DFT-PBEsol predicts that BiSbO4 (space group Cmmm) (-1.6% biaxial strain in the (001) plane) has an εs of 21.0. In the lab, unstrained BiSbO4 (C2/c) shows a static permittivity of 19.3 (powder, microwave dielectric measurement).
DFT-PBEsol predicts that K2GeF6 (potassium fluorogermanate) (space group P-3m1, trigonal) has an εs of 7.5.